Calculated properties

compound  space group  system  observed  functional  computed band gap [eV]
cubic Mo$_{7}$Ni  Im$\bar{3}$m, no. 229  -  -  HSE06  0.00
Mg2BeCd2HgS6  Pm  -  -  SCAN  2.03
AlB2-type MoB$_{2}$  -  +3% biaxial strain parallel to (11$\bar{2}$0), zero out-of-plane strain  unstrained MoB2 (hexagonal, P6/mmm): band gap 0 eV (metallic, no gap)  WC  0.00
rhombohedral SnSi$_{6}$C$_{3}$Ge$_{4}$  R3m, no. 160  -  -  GFN1-xTB (tight binding)  0.00
Nb5WC3N3  P3m1  -2.25% biaxial strain in the (10-10) plane, other dimensions held  -  PBEsol  0.00
Ni2In-type CaH$_{2}$  P6$_{3}$/mmc, no. 194  starting from the Cmcm structure  -  HSE06  1.52
hexagonal HfFeSb  P6$_{3}$mc, no. 186  -  -  PBEsol  0.00
tetragonal MgTiRh$_{4}$Zn$_{2}$  P4/mmm, no. 123  [100], [001] shear strain component = +2.4%  -  MGGAC  0.00
tetragonal Mn$_{2}$Zr$_{2}$CSi$_{2}$  I4/mmm, no. 139  -  -  HSEsol  0.00
rhombohedral Cd$_{2}$Zn$_{3}$S$_{3}$Se$_{2}$  R3m, no. 160  -  -  PBEsol  1.12
LuInCl6  C2/m  -  -  HSE06+D3  5.27
tetragonal CO$_{2}$  P4$_{2}$/mnm, no. 136  -  -  PBEsol  6.62
triclinic C$_{6}$H$_{10}$N$_{4}$O  P$\bar{1}$, no. 2  pressure: 1 GPa  -  DD-RSH-CAM  7.17
trigonal VMo$_{3}$Se$_{5}$Te$_{3}$  P3m1, no. 156  -  -  HSE06  0.00
cubic Ta  Im$\bar{3}$m, no. 229  -  band gap 0 eV (a metal, no gap)  AM05  0.00
tetragonal Ta$_{2}$MoWCo$_{8}$  P$\bar{4}$m2, no. 115  -  -  r2SCAN  0.00